When HfNi4Ir [F-43m] is calculated with r2SCAN meta-GGA, the mean Bader charge (Hf) is 1.82 e, the mean Bader charge (Ni) is -0.22 e and the mean Bader charge (Ir) is -0.96 e.
We ran r2SCAN meta-GGA on Co5Ir4 [I4/mmm] and found that its states at the Fermi level is 1.08 per eV per atom.
When CsFePuCl6 [C2] is calculated with r²SCAN+U+rVV10, the electron density of states mass is 15 m_e, the effective density of conduction states at 300 K is 1.5e+21 per cm³, the distance to the next conduction band of its spin is 0.01 eV, the distance to the conduction bottom of the other spin is 1.69 eV, the hole density of states mass is 22 m_e and the effective density of valence states at 300 K is 2.6e+21 per cm³.
When C7H10AgN3O3 (P-1) is measured, the volume is 9.47 Å³/atom (298 K, diffraction). We ran r²SCAN+rVV10 on C7H10AgN3O3 [P-1] and found that its volume is 8.9 Å³ per atom.
We ran r2SCAN meta-GGA on AuSn [I4/mmm] (remark: elastically unstable) and found that its elastic constant (C11) is 74.5 GPa, its elastic constant (C12) is 84.4 GPa, its elastic constant (C13) is 49.9 GPa, its elastic constant (C33) is 146 GPa, its elastic constant (C44) is -5.6 GPa and its elastic constant (C66) is 51.9 GPa.
When BaAg2Al6 [P4/mmm] is calculated with r2SCAN meta-GGA, the mean Bader charge (Ba) is 1.23 e, the mean Bader charge (Ag) is -1.30 e and the mean Bader charge (Al) is 0.23 e.
When Ag2Ni2RhO6 [C2/m] is calculated with r²SCAN+U, the elastic constant (C46) is -0.6 GPa.
When Fr2PdH4 [P42/mnm] is calculated with r²SCAN+rVV10 shifted to the HSE06 gap, the refractive index at 589 nm (across c) is 1.84 and the refractive index at 589 nm (along c) is 1.86.
When Ba4CaSn3O12 [Im-3m] is calculated with r2SCAN meta-GGA, the permittivity at 633 nm (ε1) is 2.4 and the permittivity at 633 nm (ε2) is 0.33.
We ran r2SCAN meta-GGA on Zr2Se2S [C2/c] and found that its wavelength (dip in reflectance) is 560 nm and its reflectance (dip in reflectance) is 27 %.
When CdIn2Se3S [P1] is calculated with r²SCAN+rVV10, the formation energy is -0.72 eV per atom.
When FeGa(BO3)2 [R-3] is calculated with r²SCAN+U, the elastic constant (C11) is 431 GPa, the elastic constant (C12) is 157 GPa, the elastic constant (C13) is 115 GPa, the elastic constant (C33) is 273 GPa, the elastic constant (C44) is 91.9 GPa and the elastic constant (C14) is 21.3 GPa.
We ran r²SCAN+U+rVV10 on KPbVCl6 [P312] and found that its quadrupole coupling size (Cl) is 15.2 MHz and its highest NQR line (Cl) is 8.74 MHz.
When Ga3Te3I [Pnma] is calculated with r²SCAN+rVV10, the mean electron effective mass is 0.28 electron masses.
When BaAg2Se2 [I4_1/amd] is calculated with r²SCAN+rVV10 shifted to the HSE06 gap, the refractive index at long wavelengths is 2.41, the electronic permittivity is 5.83, the refractive index at 589 nm is 2.59, the birefringence at long wavelengths is 0.080, the birefringence at 589 nm is 0.081 and the Abbe number is 9.6.
When Mg2Pd2Zn15 [R-3m] is calculated with r2SCAN meta-GGA, the mean Bader basin volume (Mg) is 7.1 Å³, the mean Bader basin volume (Pd) is 19.6 Å³ and the mean Bader basin volume (Zn) is 15.6 Å³.